crystal  space group  system  method  volume per atom [Å³ per atom]  measured
NbTaCN  Pmm2  -  r2SCAN meta-GGA  11  -
Ta2CSi  R-3m  -  revPBE  14  -
Al4S3Se3  P2/m  +0.75% uniaxial strain along [100]  MACE-MPA-0+D3(BJ) (machine-learned potential)  20  -
hcp Ni  P63/mmc  -  PET-OMat-S (machine-learned potential)  11  Ni (Fm-3m): volume = 10.94 Å³/atom (diffraction)